Computed values

AgSc2 [I4/mmm]; TPSS; volume 21.6 Å³/atom
beta-MnO2 [P42/mnm]; DFT (r2SCAN); volume 9.2 Å³/atom; vs experimental value: volume = 9.25 Å³/atom (diffraction)
GaIn3Te3Se [Cm], uniaxial strain ∥ [010]: +1.5%; DFT-PBEsol; volume 27.0 Å³/atom
Sr2AuGa [Amm2]; hybrid DFT (HSE06); volume 31.3 Å³/atom
LiCl [P63mc]; rev-vdW-DF2; volume 20.6 Å³/atom; vs experimental value: LiCl (Fm-3m): volume = 17.00 Å³/atom (diffraction)
CdSb2 [P-3m1]; DFT (LDA); volume 26.6 Å³/atom
SnCu2SiBr12 [P-1]; DFT-PBEsol; volume 29.9 Å³/atom
Hf4TiS5Se5 [P3m1]; r²SCAN+D3(BJ); volume 23.2 Å³/atom
HfZr3Mo2Si4 [Amm2], -1% biaxial strain in the (001) plane; PET-OMAD-S (machine-learned potential); volume 16.4 Å³/atom
AlGaZn6 [Cmmm], Cmmm ordering; DFT-PBEsol; volume 14.9 Å³/atom
OsBaGeO6 [P-31m]; DFT-PBEsol; volume 14.7 Å³/atom
NaMnAs2 [I4/mmm], at 1.5 GPa; DFT-PBEsol; volume 18.9 Å³/atom